Calculated properties

Ba2SrPbF4Cl2I2 (Pm) by PBE+D3(BJ) -> ΔE$_{mix}$ vs. Pm BaSrF$_{2}$ClI and Pm BaPbF$_{2}$ClI -6.863 meV atom⁻¹
beta-germanium nitride(0001) slab, thickness t = 6.2 Å by PBEsol -> valence band maximum below the vacuum level 6.09 eV
Pd7Ga3 (C2/m) by r2SCAN -> a-axis lattice constant 13.60 Å, unit-cell parameter b 4.075 Å, unit-cell edge length c 5.476 Å, β (conventional cell) 105.0 deg; vs experiment: a = 13.595, b = 4.055, c = 5.443 Å (powder XRD, on the paper's own axes)
orthorhombic Al$_{3}$PAs$_{2}$(010) slab (Imm2, #44), thickness t = 12.0 Å by PBE -> average nearest-neighbor distance ⟨d$_{NN}$⟩ 2.408 Å, vertical distance between the film's topmost and bottommost nuclei 10.45 Å, min. internuclear distance 2.354 Å